Simulation summary

Q: What does PBEsol give for AlB2-type YB$_{2}$?
A: The length of lattice vector a is 3.274 Å, the c-axis length is 3.820 Å, the density is 5.175 g/cm3 and the avg. NN distance r$_{NN}$ is 2.156 Å.
When it is measured, a = 3.29, c = 3.835 Å (diffraction) and the density is 5.05 g/cm³ (AlB2 type, calculated from lattice parameters).